First-principles data

* tetragonal Ca2TiSnO6 [P4/mmm]: PBE0 calculated electronic band gap 4.12 eV
* NbVO4 [Cmmm], +0.75% uniaxial strain along [001]: MACE-MPA-0 (machine-learned potential) average volume per atom 11.7 Å3/atom
* tetragonal Sr2MnCoO6 [P4/mmm]: DFT-PBEsol net spin moment 0.54 Bohr magnetons per atom
* CoFe [Cmmm], +2.25% uniaxial strain along [001], other dimensions held: rSCAN net spin moment 2.31 Bohr magnetons per atom; vs lab value: unstrained CoFe (phase not stated): saturation moment per atom = 2.4 μB (293 K)
* rock salt TaC [Fm-3m]: DFT-PBEsol average DOS within approximately ±0.2 eV of the Fermi level 0.308 states/eV per atom, average Fermi velocity 9.802 10⁵ m/s, G_VRH 225.7 GPa, E_VRH 556.3 GPa, elastic stiffness constant C11 767.9 GPa, elastic stiffness constant C12 136.1 GPa; vs lab value: shear modulus = 216 GPa (room-temperature experiment of Brown et al. 1966), Young's modulus = 560 GPa, C11 = 595 GPa (B1, single crystal, ultrasonics), C12 = 150 GPa (B1, single crystal, neutron data)
* cubic Cs2CuBiCl6 [Fm-3m], pressurized to 4 GPa: DFT-PBEsol lattice parameter along the a axis 10.06 Å, mass per unit volume 4.898 g/cm^3, mean nearest-neighbour distance 2.639 Å
* trigonal TaMoS3Se [P3m1], uniaxially strained by +1% along [1-100]: rev-vdW-DF2 average DOS within approximately ±0.2 eV of the Fermi level 0.429 states/eV per atom, E(ε) − E(0) 0.935 meV per atom, stress along the uniaxial loading direction (positive for tension) 1.689 GPa
* Sb8Se6Te5S, freestanding sheet: HSE06@PBE (remark: doubtful) E_vac − E_CBM 3.79 eV
* YAlO3 perovskite: HSE06@PBE calculated electronic band gap 7.66 eV
* cubic Y2Mn2O7 [Fd-3m]: PBE+U largest on-site spin moment 3.200 μB
* orthorhombic In3GaTe2Se2 [F222]: MACE-MPA-0 (machine-learned potential) lowest optical phonon frequency at Γ (imaginary shown as negative) -53.70 1/cm
* trigonal HgCd3S3Se [P3m1]: DFT-PBEsol average volume per atom 25.7 Å3/atom
* tetragonal NaCuO [P4/mmm]: MACE-MPA-0 (machine-learned potential) incompressibility 56 GPa
* monoclinic ordered Na0.5Li0.5Ga4 [C2/m]: DFT-r2SCAN calculated electronic band gap 0.00 eV
* hexagonal WSSe [P-6m2], under biaxial strain of -3% in the (0001) plane: vdW-DF-cx harmonic mean of the directional hole effective masses 0.708 m_0, E(ε) − E(0) 30.97 meV per atom, ⟨σ∥⟩ (tension positive) -9.237 GPa
* Pt3CoSi4 [Pm]: DFT-PBEsol average volume per atom 14.0 Å3/atom